First-principles data

Q: What does DFT-PBEsol give for Mg2Si (space group Fm-3m)?
A: The mean atomic volume is 21.1 Å^3/atom.
In experiments on it, the volume is 21.34 Å³/atom (diffraction).

Task: estimate the PET-MAD-S 1.6 (machine-learned potential) result for tetragonal lithium aluminum diselenide (space group I$\bar{4}$2d).
Answer: mean atomic volume 23.2 Å^3/atom

Task: estimate the PET-OMat-S (machine-learned potential) result for a hexagonal Mg$_{3}$La$_{3}$AuIn$_{2}$(10$\bar{1}$0) slab (space group P$\bar{6}$2m) (t$_{film}$ = 6.6 Å).
Answer: surface formation energy 0.86 J/m2

Q: What does hybrid DFT (HSE06) give for monoclinic Au$_{3}$Cu$_{8}$ (space group C2/m)?
A: The mean atomic volume is 13.6 Å^3/atom.

Q: What does hybrid DFT (HSE06) give for a tetragonal NbPd$_{2}$(100) slab (space group I4/mmm) (t$_{film}$ = 10.0 Å) (remark: doubtful: it includes the strain energy of another functional's geometry)?
A: The surface formation energy is 2.58 J/m2.

Q: What does DFT (LDA) give for rhombohedral monostrontium ruthenate (space group R$\bar{3}$m)?
A: The DOS near E$_{F}$ (about ±0.4 eV) is 0.604 states/eV per atom.

Task: estimate the RS-DDH result for the neutral point defect Va$_\text{Ge}$ (site 1 of 3) in orthorhombic strontium digermanide (24-atom supercell).
Answer: calculated largest spacing between adjacent energy levels near the Fermi level 0.240 eV and calculated electronic gap between occupied and empty levels 0.240 eV

Task: estimate the DFT (r2SCAN) result for the point defect Hf$_\text{Pd}$ in cubic palladium diselenide (1/8 substitution).
Answer: DOS near E$_{F}$ (about ±0.4 eV) 0.599 states/eV per atom

Q: What does HISS give for a monoclinic FrVTe$_{2}$(001) slab (space group C2/c) (t$_{film}$ = 8.5 Å)?
A: The net magnetic moment μ is 0.50 μ_B/atom.

Q: What does GW (G0W0 from r²SCAN) give for the point defect Al$_\text{Ga}$ in rhombohedral CdGaSbTe (space group R3m) (1/7 substitution)?
A: The calculated largest spacing between adjacent energy levels near the Fermi level is 0.696 eV and the calculated electronic gap between occupied and empty levels is 0.696 eV.

Task: estimate the hybrid DFT (HSE06) result for tetragonal Ti$_{2}$IrSi$_{2}$ (space group P4/mbm).
Answer: DOS near E$_{F}$ (about ±0.2 eV) 0.325 states/eV per atom

Task: estimate the DFT-PBEsol result for the point defect S$_\text{P}$ in orthorhombic Na$_{2}$PSe$_{3}$ (space group Cmce) (1/4 substitution).
Answer: calculated electronic gap between occupied and empty levels 0.000 eV

Q: What does PET-MAD-S 1.6 (machine-learned potential) give for HgZn2Te3 (space group I-4m2)?
A: The Voigt–Reuss–Hill shear modulus is 20.18 GPa, the E$_{VRH}$ is 52.63 GPa, the elastic tensor component C$_{11}$ is 75.09 GPa, the elastic tensor component C$_{12}$ is 21.42 GPa, the elastic tensor component C$_{13}$ is 36.50 GPa and the elastic tensor component C$_{33}$ is 63.08 GPa.

Task: estimate the DFT (r2SCAN) result for the neutral point defect Va$_\text{Mg}$ in monoclinic Mg$_{2}$Cd$_{4}$S$_{3}$Se$_{3}$ (space group P2/m) (24-atom supercell, referenced to the pure elements).
Answer: formation energy 4.53 eV

Task: estimate the DFT-PBEsol result for monoclinic Ga$_{6}$P$_{3}$As$_{2}$Sb (space group Cm).
Answer: calculated largest spacing between adjacent energy levels near the Fermi level 0.279 eV and calculated electronic gap between occupied and empty levels 0.279 eV

Q: What does DFT (r2SCAN) give for cubic Sc$_{4}$As$_{3}$Se (space group Pm$\bar{3}$m)?
A: The mean atomic volume is 20.4 Å^3/atom.

Task: estimate the TASK result for the (100) surface of La2Au2Ga (space group P4/mbm) (7.9 Å film).
Answer: WF 2.44 eV

Q: What does DFT-PBEsol give for a monoclinic K$_{4}$ThO$_{4}$(010) slab (space group C2/m) (t$_{film}$ = 3.7 Å)?
A: The surface formation energy is 0.50 J/m2.

Q: What does DFT (LDA) give for a tetragonal TaMo$_{2}$(110) slab (space group P4/mmm) (t$_{film}$ = 6.7 Å)?
A: The WF is 4.90 eV.

Task: estimate the DFT-PBEsol result for trigonal BaBePH (space group P3m1).
Answer: ΔH$_{f}$ -0.72 eV atom⁻¹

Q: What does OFR2 give for P substituting for Se (4-fold site) in Bi5Se8 (space group F-43m) (12.5% P) (remark: doubtful: the average over energy may be far from the value at the Fermi level itself, and can even change the other way)?
A: The DOS near E$_{F}$ (about ±0.4 eV) is 0.470 states/eV per atom.

Q: What does DFT (r2SCAN) give for a monoclinic Rb$_{2}$ZnAsH(010) slab (space group P2$_{1}$/m) (t$_{film}$ = 8.4 Å)?
A: The calculated VBM–CBM gap is 1.34 eV.

Q: What does r²SCAN+SOC give for the point defect Lu$_\text{Y}$ (next to 1 As, 2 P and 3 Te) in rhombohedral Y$_{8}$AsP$_{3}$Te$_{4}$ (space group R$\bar{3}$m) (1/16 substitution) (remark: doubtful: it includes the strain energy of another functional's geometry)?
A: The substitution energy is 0.38 eV.

Task: estimate the hybrid DFT (HSE06) result for orthorhombic NiCu$_{5}$Al$_{6}$ (space group Cmmm).
Answer: calculated VBM–CBM gap 0.00 eV

Q: What does PBEsol+DMFT give for tetragonal CoNi$_{2}$Pd$_{4}$Sb (space group P4/mmm)?
A: The largest screened d-shell local moment in the paramagnetic phase is 1.872 μB and the largest unscreened (instantaneous) d-shell local moment is 1.977 μB.

Task: estimate the WC result for a trigonal LaAu$_{2}$ZnAl$_{2}$(11$\bar{2}$0) slab (space group P$\bar{3}$m1) (t$_{film}$ = 6.6 Å).
Answer: WF 3.71 eV

Task: estimate the DFT (r2SCAN) result for the point defect Pt$_\text{Ag}$ (12-fold site) in tetragonal Ag$_{3}$Cu$_{4}$ (space group I4/mmm) (1/15 substitution).
Answer: a 2.848 Å, unit-cell parameter c 23.97 Å, average distance from the impurity site to the 12 nearest atoms 2.867 Å and atomic volume change ΔΩ/Ω$_{0}$ -0.571 %

Task: estimate the hybrid DFT (HSE06) result for La2NiTiO6 (space group R-3) (remark: not the ground state).
Answer: mean atomic volume 12.0 Å^3/atom

Q: What does DFT (r2SCAN) give for a neutral Sr-on-Mg antisite (5-fold site) in Sr2Mg3GaSn4 (space group P-4m2) (30-atom cell, from the pure elements)?
A: The formation energy is 0.55 eV.

Q: What does DFT (r2SCAN) give for Mo3PbO8 (space group Immm) (remark: doubtful: the cell and its end members may not have kept one structure)?
A: The enthalpy of mixing ΔH$_{mix}$ from the P42/mnm end members PbO$_{2}$ and MoO$_{2}$ is -43.99 meV/atom.

Q: What does DFT (LDA) give for trigonal GaB$_{2}$P$_{2}$Sb (space group P3m1) (remark: doubtful: the gap is so narrow that the bands may be inverted)?
A: The CBM effective mass is 0.33 m0.

Q: What does DFT (r2SCAN) give for the point defect Zr$_\text{Ca}$ in monoclinic CaRuZn (space group C2/m) (1/12 substitution)?
A: The DOS near E$_{F}$ (about ±0.4 eV) is 0.627 states/eV per atom.